## orthorhombic In2Al2NP3 [Amm2], (001) plane strained biaxially by -1.5%
MACE-MPA-0+D3(BJ) (machine-learned potential) results
remark: without LO-TO splitting
maximum zone-center phonon frequency (no LO-TO splitting): 582 cm^-1

## tetragonal MgLaIrGe2 [I-4m2]
r2SCAN+SOC results
density of states within about 0.2 eV of the Fermi energy: 0.459 states/eV per atom

## Ba2Al7Sn [P-4m2]
PET-OMat-S (machine-learned potential) results
remark: without LO-TO splitting
maximum zone-center phonon frequency (no LO-TO splitting): 321 cm^-1

## tetragonal TiIn3 [I4/mmm]
DFT (r2SCAN) results
cell parameter a: 4.185 Å
unit cell dimension c: 9.596 Å
density ρ: 7.751 g/cm^3
nearest-neighbor distance averaged over all atoms: 2.959 Å

## triclinic TaV3O10 [P1]
DFT (PBEsol) results
static εr: 37.8

## trigonal MgCdZnO3 [P3m1], uniaxially strained by +0.75% along [1-100]
DD-r2SCANH results
calculated band-gap energy: 2.30 eV

## In5Ga2P5As2 [R3m], at 1 GPa
DFT (PBEsol) results
volume: 24.3 Å³ per atom

## rhombohedral ordered In0.2Al0.8P [R3m]
DFT (PBEsol) results
elastic modulus C13: 45.06 GPa
elastic modulus C33: 158.1 GPa
elastic modulus C44: 36.97 GPa
νH: 0.280
calculated Vickers hardness (empirical relation): 6.387 GPa
vL (polycrystal): 6.875 km s⁻¹

## tetragonal Hf2Ag [I4/mmm]
DFT (r2SCAN) results
remark: doubtful: two programs disagree under PBEsol
unit cell dimension c: 11.95 Å

## Sr4B2O6BrCl [P3m1], on the lattice of Ba4B2O6BrCl
r2SCAN+D3(BJ)-ATM results
calculated band-gap energy: 3.68 eV

## orthorhombic Y2SeO5 [Aem2]
r2SCAN+rVV10 results
calculated band-gap energy: 3.46 eV

## monoclinic AlGa3As2Sb2 [C2]
DFT (PBEsol) results
direction-averaged hole mass mh (harmonic mean): 0.081 m₀
shear modulus (VRH average): 35.71 GPa
Hill-averaged Young's modulus: 89.46 GPa
max. Γ phonon freq. (computed cell): 343.1 cm^-1
mixing enthalpy with respect to I-42d Al2AsSb and I-42d Ga2AsSb: 3.067 meV per atom
νH: 0.253

## table salt (NaCl), +2.4% equibiaxial strain in (110), other strain components zero
DFT (PBEsol) results
strain energy: 4.502 meV per atom
mean in-plane stress (negative in compression): 1.296 GPa

## TeO2 [Fdd2], -1% uniaxial strain along [010]
hybrid DFT (HSE06) results
calculated smallest valence-to-conduction band gap at the same k-point: 5.367 eV
strain energy: 0.613 meV per atom
uniaxial stress (+ tensile, − compressive): -1.174 GPa
expt.: unstrained TeO2 (alpha-TeO2 (paratellurite), P41212): smallest direct gap 3.79 eV (powder, diffuse reflectance spectroscopy)

## tetragonal tantalum monophosphide (TaP) [I41md]
PET-MAD-S 1.6 (machine-learned potential) results
lowest ω_opt(Γ) (< 0 if imaginary): 127.8 cm^-1

## tetragonal CaHfN2 [I-42d]
DFT (r2SCAN) results
direction-averaged hole mass mh (harmonic mean): 1.345 m₀

## orthorhombic ordered Zn0.5Cd0.5At2 [P2221], +1.8% shear deformation between [010] and [001]
DFT (PBEsol) results
strain energy: 0.377 meV per atom
shearing stress: 0.168 GPa

## trigonal Pb3HgSe2Te2 [P3m1]
DFT (r2SCAN) results
electron effective mass: 0.13 m₀

## V2Cu3 [I4/mmm]
MACE-MPA-0 (machine-learned potential) results
volume: 12.5 Å³ per atom

## hexagonal SrAuAs [P63/mmc], fixed SrAgAs cell
PET-OMAD-S (machine-learned potential) results
remark: without LO-TO splitting
maximum zone-center phonon frequency (no LO-TO splitting): 161 cm^-1

## tetragonal Ti3Mo2Co [P4/mmm]
PET-OMat-S (machine-learned potential) results
volume: 14.9 Å³ per atom

## orthorhombic Hf4PdAg [Cmmm]
DFT (r2SCAN) results
volume: 19.8 Å³ per atom

## CSi5 [Imm2]
hybrid DFT (HSE06) results
remark: doubtful
calculated smallest valence-to-conduction band gap at the same k-point: 0.401 eV

## tetragonal Ca4Mn4Sn3Ge [I4mm]
DFT (r2SCAN) results
remark: not the ground state; doubtful
volume: 24.7 Å³ per atom

## cubic RuAg [Pm-3m]
DFT (r2SCAN) results
density of states within about 0.2 eV of the Fermi energy: 1.511 states/eV per atom
avg. Fermi velocity vF: 3.640 10⁵ m/s

## tetragonal AuAlSiSe4 [I-4]
AM05 results
calculated smallest valence-to-conduction band gap at the same k-point: 1.530 eV

## γ-MoC [P-6m2], +1% biaxial strain in the (0001) plane
DFT (PBEsol) results
density of states within about 0.2 eV of the Fermi energy: 0.215 states/eV per atom
avg. Fermi velocity vF: 5.713 10⁵ m/s
strain energy: 4.914 meV per atom
mean in-plane stress (negative in compression): 7.629 GPa

## cubic TaNi2Ga [Fm-3m], fixed HfNi2Ga cell
DFT (PBEsol) results
remark: without LO-TO splitting
maximum zone-center phonon frequency (no LO-TO splitting): 179 cm^-1

## hexagonal Sc2S [P63mc]
hybrid DFT (HSE06) results
remark: without LO-TO splitting
maximum zone-center phonon frequency (no LO-TO splitting): 340 cm^-1

## ScTaN2O [Pmc21]
MS-B86bl results
remark: doubtful: it includes the strain energy of another functional's geometry
enthalpy of formation: -1.67 eV/atom

## cubic KSrIrH6 [F-43m]
DFT (PBEsol) results
lowest ω_opt(Γ) (< 0 if imaginary): 111.7 cm^-1
mean high-frequency relative permittivity: 3.644
mean long-wavelength refractive index: 1.909
birefringence n∥ − n⊥ relative to the optic axis: 0.000

## orthorhombic OsAsSb [Pmn21]
DFT (r2SCAN) results
calculated band-gap energy: 0.70 eV